| compound | symmetry | case | expt. | functional | volume [Å³/atom] |
|---|---|---|---|---|---|
| L12 Pt3Ag | Pm-3m, No. 221 | - | volume 14.83 Å³/atom (diffraction) | r2SCAN | 15.7 |
| C7H11NO5 | P-1, No. 2 | +2% uniaxial deformation along [010] | unstrained C7H11NO5 (P-1): volume 9.05 Å³/atom (295 K, diffraction) | HSE06+D3(BJ) | 8.9 |
| C5FeO5 | C2/c | +1% biaxial strain in the (001) plane | unstrained C5FeO5 (C2/c): volume 16.01 Å³/atom (diffraction) | HSE06+D3 | 16.1 |
| Ta2Nb2VC5 | R3m, No. 160 | (0001) plane strained biaxially by +1.5% | - | PBEsol | 10.8 |
| Zr5VC6 | C2/m, No. 12 | - | - | r2SCAN | 12.4 |
| Ba2AlSiP | P21/m, No. 11 | - | - | PBEsol | 31.3 |
| Pb5SnS5Se | Pm | +1% uniaxial strain along [100] | - | PBEsol | 25.8 |
| Sc2SiSe | R-3m, No. 166 | - | - | SCAN+rVV10 | 20.5 |
| CdInGaGeN4 | I-4, No. 82 | -1% uniaxial deformation along [100] | - | PBEsol | 13.1 |
| Pt5S5O3 | Cm | - | - | PBEsol | 17.1 |
| Zr6CO2 | P-31m, No. 162 | - | - | r²SCAN+rVV10 | 16.1 |
| indium monotelluride | Fm-3m, No. 225 | +2.4% uniaxial deformation along [111] | unstrained InTe (Fm-3m): volume 29.22 Å³/atom (diffraction) | LDA | 28.6 |